Simulation summary

SCAN predicts that As1 In3 P2 (P3m1, trigonal) has a volume of 26.4 Å³ per atom. PBEsol gives In2 Pt8 Te1 (P4/mmm, tetragonal) a volume of 16.8 Å³ per atom. PBE+D3(BJ) gives PtO₂ (platinic oxide) (P6₃mc, hexagonal) (ε_[1-100] = -3%, uniaxial) a volume of 11.9 Å³ per atom. PBEsol gives ordered ZnS₀.₆Te₀.₄ (R3m, rhombohedral) (ε_[11-20] = -1%, uniaxial) a volume of 22.4 Å³ per atom. PBE predicts that AsPS4 (I-4) has a volume of 26.4 Å³ per atom. PBE gives Al5 As6 Ga1 (Pmm2, orthorhombic) (+1.5% equibiaxial strain in (001)) a volume of 24.0 Å³ per atom. SevenNet-0 (machine-learned potential) predicts that Mn4Ni3Pd (Im-3m) (+2% biaxial strain in the (111) plane) has a volume of 13.7 Å³ per atom. WC gives spinel trizirconium tetranitride a volume of 13.4 Å³ per atom. Measurements on Zr3N4 (I-43d) find a volume of 10.94 Å³/atom (diffraction). MACE-MPA-0 (machine-learned potential) gives Mo7CrN8 (Pmm2) (+1.2% biaxial strain in the (001) plane) a volume of 9.9 Å³ per atom. LDA+U gives TiSn2SiO8 (P-1) a volume of 10.4 Å³ per atom. rigid-ion Morse (force field) gives TiSi3O8 (Cmmm) (-2.4% biaxial strain in the (100) plane) a volume of 8.6 Å³ per atom. PET-OMat-S (machine-learned potential) predicts that GeO₂ (germanium(IV) oxide) (C2/c, monoclinic) (+0.8% equibiaxial strain in (001)) has a volume of 16.9 Å³ per atom. Experimentally, unstrained GeO2 (P42/mnm) has a volume of 9.20 Å³/atom (diffraction). PBE predicts that zinc-blende gallium(III) antimonide has a volume of 29.9 Å³ per atom. PET-MAD-S 1.6 (machine-learned potential) gives ordered Ba₀.₅Sr₀.₅F₂ (P4/mmm, tetragonal) a volume of 17.9 Å³ per atom. PBEsol predicts that hcp Y (P63/mmc) (at 6 GPa) has a volume of 27.7 Å³ per atom. Measurements on Y (P63/mmc) at ambient pressure find a volume of 33.18 Å³/atom (diffraction). r²SCAN predicts that B2 TiRu (Pm-3m) (at 7.5 GPa) has a volume of 14.0 Å³ per atom. As measured, TiRu (Pm-3m) at ambient pressure has a volume of 14.47 Å³/atom (diffraction).